Computed values

Formula, Symmetry, Case, Method, Remark, Result, lab value
alpha-O, C2/m, at 3 GPa, r2SCAN+D3(BJ), -, mean atomic volume 13.4 Å³/atom, -
C5 Fe1 S5, #15, P = 6 GPa, rev-vdW-DF2, -, calculated energy gap 1.32 eV, -
CmO2, Fm-3m, -1% biaxial strain in the (111) plane, HSE06 hybrid DFT, -, net magnetic moment μ 2.00 μ_B/atom, -
NiPt3Se4, Fmmm, -, r2SCAN meta-GGA, -, mean atomic volume 20.9 Å³/atom, -
TiNb3S4Se4, P3m1, at 4.5 GPa, r2SCAN+D3(BJ), -, volume strain ε_V -7.998 %, -
C10H6Se2, #2, P = 0.5 GPa, SevenNet-l3i5+D3(BJ) (machine-learned potential), doubtful: it relaxed to a cell whose proportions differ from the given one's by over 8%, mean atomic volume 11.8 Å³/atom, "C10H6Se2 (P-1) at ambient pressure: volume 12.25 Å³/atom (298 K, diffraction)"
LaYBi2, P4/mmm, -, PET-OMat-S (machine-learned potential), -, lowest optical-branch frequency at the BZ center (negative for an imaginary mode) 43.44 cm⁻¹, -
O1 S1 Zn2, #122, -, HSE06 hybrid DFT, -, calculated minimum vertical band gap 2.561 eV, -